Au2AsPO8 (space group C2, #5) by r2SCAN+D3(BJ) -> atomic volume 14 Å3/atom
intermetallic YCo4Sn (space group Cmmm, #65) by r2SCAN -> atomic volume 16 Å3/atom
ZrCaSiGeO7 (space group P1, #1) by r2SCAN -> atomic volume 13 Å3/atom
TaNiSi (space group F-43m), at 20 GPa by vdW-DF3-opt1 -> atomic volume 14 Å3/atom
intermetallic AgTi5 (space group P-6m2, #187) by PBEsol -> atomic volume 17 Å3/atom
zinc bismuth iodide Zn3BiI3 (space group Pm, #6) by r2SCAN -> atomic volume 36 Å3/atom
Ge7C (space group Pm) by PBEsol -> atomic volume 20 Å3/atom
Li2SrGeS2Se2 (space group C2, #5) by AM05 -> atomic volume 23 Å3/atom
La2SrS2F4 (space group I4/mmm, #139) by r2SCAN+D3(BJ) -> atomic volume 18 Å3/atom
ordered SrSn0.25Si0.5Ge0.25O3 (space group P1, #1) by rigid-ion Morse (force field) -> atomic volume 15 Å3/atom
D03 Fe3Si by r2SCAN -> atomic volume 11 Å3/atom [lab value: volume = 11.34 Å³/atom (diffraction)]
intermetallic PdNi2Ga (space group P4/mmm, #123), -1.6% biaxial strain in the (110) plane by PBEsol -> atomic volume 12 Å3/atom
LaPdCuZn (space group R3m), -1.2% biaxial strain in the (11-20) plane by r2SCAN -> atomic volume 20 Å3/atom
intermetallic Ti3W2Al (space group P4/mmm, #123) by PBEsol -> atomic volume 16 Å3/atom
AlIn3NSb3 (space group Amm2, #38) by HISS -> atomic volume 27 Å3/atom
intermetallic Ag5Sn (space group P2/m, #10) by r2SCAN -> atomic volume 18 Å3/atom
BeZnS2 (space group P3m1), -1% uniaxial strain along [1-100] by r2SCAN -> atomic volume 17 Å3/atom
ruthenium palladium phosphide RuPdP (space group F-43m, #216) by LDA -> atomic volume 14 Å3/atom
Zn4CdMgSe2Te4 (space group C222, #21) by vdW-DF3-opt2 -> atomic volume 28 Å3/atom
strontium lead selenide Sr3PbSe4 (space group P4/mmm, #123), +0.5% biaxial strain in the (001) plane by PBEsol -> atomic volume 30 Å3/atom
cesium magnesium hydride Cs2MgH4 (space group I4/mmm, #139), +2.4% biaxial strain in the (100) plane by PBEsol+D3 -> atomic volume 19 Å3/atom [lab value: unstrained Cs2MgH4 (Pnma): volume = 23.59 Å³/atom (diffraction)]
γ-InSe by r2SCAN+rVV10 -> atomic volume 29 Å3/atom
In4GaAsSb4 (space group Imm2), at 4.5 GPa by PBEsol -> atomic volume 30 Å3/atom
intermetallic TiTa3 (space group Cmcm, #63) by PET-OMat-S (machine-learned potential) -> atomic volume 18 Å3/atom